Simulation summary

compound & space group & case & functional & result & measured \\
\hline
wurtzite LiF & - & - & PBEsol & length of lattice vector a 3.098 Å; lattice parameter c 4.801 Å; density ρ 2.159 g cm⁻³; mean nearest-neighbor separation 1.864 Å & LiF (Fm-3m): density = 2.6 g/cm³ (single crystal, 293 K) \\
iron tantalum oxide Fe$_{4}$Ta$_{2}$O$_{9}$ & P$\bar{3}$c1 & -1.5% biaxial strain in the (0001) plane & PBE & length of lattice vector a 5.133 Å; lattice parameter c 14.57 Å; density ρ 7.285 g cm⁻³; mean nearest-neighbor separation 1.986 Å; minimum first-shell distance around Ta 1.920 Å; first-shell Ta bond distance (max.) 2.137 Å & unstrained Fe4Ta2O9 (trigonal corundum-derived, P-3c1): a = 5.232, c = 14.238 Å (296 K, powder XRD) \\
aluminum gallium oxide AlGaO$_{3}$ & R$\bar{3}$ & -1.5% biaxial strain in the (0001) plane & PBEsol & length of lattice vector a 4.813 Å; lattice parameter c 13.39 Å; density ρ 5.368 g cm⁻³; mean nearest-neighbor separation 1.867 Å; minimum first-shell distance around Al 1.859 Å; first-shell Al bond distance (max.) 1.947 Å & - \\
ordered Mg$_{0.5}$Zn$_{0.5}$S$_{0.75}$Se$_{0.25}$ & P3m1 & - & r2SCAN & length of lattice vector a 3.958 Å; lattice parameter c 12.92 Å; density ρ 3.359 g cm⁻³; mean nearest-neighbor separation 2.398 Å & - \\